Simulation summary

O6 Pd3 Te1 (space group R3) by DFT-PBEsol => lowest optical phonon at the zone centre (negative if imaginary) 94.16 cm⁻¹
Ge1 O6 Zn5 (space group P3m1) by SevenNet-0 (machine-learned potential) => volume 13 Å³/atom
ordered CuS0.5Se0.5 (space group R3m) by DFT-PBEsol => lowest optical phonon at the zone centre (negative if imaginary) 57.42 cm⁻¹
ordered Ga0.5Al0.5N (space group P-6m2) by PET-OMAD-S (machine-learned potential) (remark: without LO-TO splitting) => highest zone-center phonon 662 cm-1
tungsten dinitride (WN2) (space group P63/mmc), +1.2% uniaxial strain along [0001] by DFT-PBE (remark: without LO-TO splitting) => highest zone-center phonon 1048 cm-1
fcc rhodium metal by DFT (LDA) => density of states within about 0.2 eV of the Fermi level 1.217 states/eV per atom, mean Fermi velocity 6.431 10⁵ m/s, shear modulus (Hill average) 184.2 GPa, Young's modulus (Hill average) 463.3 GPa, elastic constant C11 502.2 GPa, elastic constant C12 226.2 GPa [measured: shear modulus 147 GPa (fcc, 298 K, annealed), Young's modulus 378 GPa, C11 412.6 GPa (single crystal, 300 K), C12 194 GPa (single crystal)]
ordered W0.5Mo0.5 (space group Cmme) by DFT-r2SCAN => transverse speed of sound in a polycrystal 3.143 km/s, elastic Debye temperature 415.6 K
PTO (PbTiO3) (space group Amm2) by DFT-PBEsol => theoretical smallest direct gap 2.537 eV
GaBPSb (space group P3m1) by DFT (LDA) => volume 19 Å³/atom
hexagonal close-packed ruthenium metal, +2.25% shear strain between [0001] and [1-100] by RPBE => theoretical band gap 0.0 eV [measured: unstrained Ru (P63/mmc): band gap 0 eV (a metal, no gap)]
Ga1 O3 Sc1 (space group R32), +2.4% biaxial strain in the (0001) plane, other dimensions held by SevenNet-l3i5 (machine-learned potential) (remark: without LO-TO splitting) => highest zone-center phonon 586 cm-1
Hg2 La1 (space group P6/mmm) by DFT-r2SCAN => density of states within about 0.2 eV of the Fermi level 0.655 states/eV per atom, mean Fermi velocity 5.775 10⁵ m/s
Ge4 S2 Se1 Te1 (space group I-4m2) by DFT (LDA) => formation energy -0.2 eV/atom
Al3BSb2As2 (space group Pmm2) by DFT-PBEsol (remark: doubtful) => elastic Debye temperature 334.4 K
2H-gallium(III) phosphide, at 2 GPa by DFT-r2SCAN => lattice constant a 3.814 Å, lattice constant c 6.293 Å, density 4.219 g/cm³, mean distance to the nearest neighbour 2.341 Å, mean distance from the P site to its 4 nearest neighbours 2.344 Å [measured: GaP (P63mc): a = 3.842, c = 6.335 Å (nanostructure, synchrotron X-ray diffraction); GaP (cubic -43m, F-43m) at ambient pressure: density 4130 kg/m³]
C2 N2 Nb1 Ti5 (space group C2) by DFT-PBEsol => density of states within about 0.2 eV of the Fermi level 0.601 states/eV per atom
ferroelectric CDP, -2.4% biaxial strain in the (001) plane, other dimensions held by DFT-PBEsol (remark: doubtful) => lowest optical phonon at the zone centre (negative if imaginary) 39.34 cm⁻¹
Ni3Cu (space group P-6m2) by DFT-r2SCAN (remark: doubtful: it includes the strain energy of another functional's geometry) => formation energy 0.0 eV/atom
KYSn2O6 (space group Fm-3m) by DFT-PBEsol => shear modulus (Hill average) 91.75 GPa, Young's modulus (Hill average) 232.9 GPa, energy relative to the Amm2 structure 172.5 meV/atom, Poisson's ratio (Hill average) 0.269, longitudinal speed of sound in a polycrystal 7.008 km/s
Bi2 Cd2 O7 (space group Fd-3m) by MACE-MPA-0 (machine-learned potential) => volume 15 Å³/atom
Cu2ZnSnSe4 (space group I-42m), +0.75% biaxial strain in the (100) plane by DFT-PBEsol => energy relative to the unstrained cell 0.509 meV/atom, mean in-plane stress, positive in tension 0.510 GPa
ordered W0.5Mo0.5Si2 (space group P2), -3% biaxial strain in the (001) plane by DFT-PBE (remark: doubtful: it includes the strain energy of another functional's geometry) => energy relative to the unstrained cell 56.89 meV/atom
In2 N5 Sc2 Y1 (space group Imm2), +1.6% biaxial strain in the (001) plane by DFT-PBEsol (remark: without LO-TO splitting) => highest zone-center phonon 583 cm-1
YAP (yttrium orthoaluminate) by PBE0 => theoretical smallest direct gap 8.248 eV